{"formula": "wurtzite InAs", "case": "ε_biax = -0.5% in the (0001) plane", "xc": "GFN1-xTB (tight binding)", "lowest optical-branch frequency at the BZ center (negative for an imaginary mode) [cm-1]": 11.33}
{"formula": "LaMn5Al7 intermetallic", "sg": "C2", "xc": "DFT (PBE)", "average volume per atom [Å3/atom]": 15.5}
{"formula": "BN", "sg": "F-43m", "case": "ε_biax = -2.4% in the (001) plane, all other strains zero", "observed": "unstrained BN (cubic, F-43m): band gap = 6.17 eV (single crystal, indirect, derived from free exciton emission, cathodoluminescence)", "xc": "GW (G₀W₀@PBE)", "calculated VBM–CBM gap [eV]": 5.90}
{"formula": "LaYV2O6 (lanthanum yttrium vanadium oxide)", "sg": "P-3m1", "case": "ferromagnetically ordered", "xc": "DFT (PBE)", "D(E) averaged from about 0.2 eV below to about 0.2 eV above EF [states/eV per atom]": 0.448, "spin polarization around the Fermi energy [%]": 66.31, "maximum local spin moment [Bohr magnetons]": 1.655}
{"formula": "WMoS2Se2", "sg": "Pm", "xc": "PBE+D3(BJ)", "average volume per atom [Å3/atom]": 18.6}
{"formula": "YInAlN3 (yttrium indium aluminum nitride)", "sg": "Imm2", "xc": "DFT (PBEsol)", "remark": "doubtful: it includes the strain energy of another functional's geometry", "heat of formation [eV atom⁻¹]": -1.05}
{"formula": "Ta2AsP", "sg": "Imm2", "xc": "MACE-MPA-0 (machine-learned potential)", "B0 [GPa]": 202}
{"formula": "rutile MgF2", "case": "ε_biax = +1% in the (001) plane", "observed": "unstrained MgF2 (P42/mnm): volume = 10.87 Å³/atom (diffraction)", "xc": "SevenNet-0 (machine-learned potential)", "average volume per atom [Å3/atom]": 11.4}
{"formula": "LiAsSe2", "sg": "Cc", "observed": "volume = 21.74 Å³/atom (100 K, diffraction)", "xc": "DFT (PBEsol)", "average volume per atom [Å3/atom]": 20.7}
{"formula": "SiGe", "sg": "R-3m", "case": "+2% biaxial strain in the (0001) plane", "xc": "MS2", "strain energy Es [meV/atom]": 10.75, "mean in-plane normal stress in the tension-positive convention [GPa]": 3.923}
{"formula": "La2SSe2", "sg": "P-6m2", "case": "-0.5% biaxial strain in the (10-10) plane", "xc": "GW (G₀W₀@PBE)", "calculated VBM–CBM gap [eV]": 1.99}
{"formula": "CoCuAl5 intermetallic", "sg": "Cm", "case": "uniaxially strained by -1.2% along [010]", "xc": "r2SCAN meta-GGA", "D(E) averaged from about 0.2 eV below to about 0.2 eV above EF [states/eV per atom]": 0.322, "strain energy Es [meV/atom]": 1.555, "longitudinal stress in uniaxial tension (+) or compression (−) [GPa]": -2.844}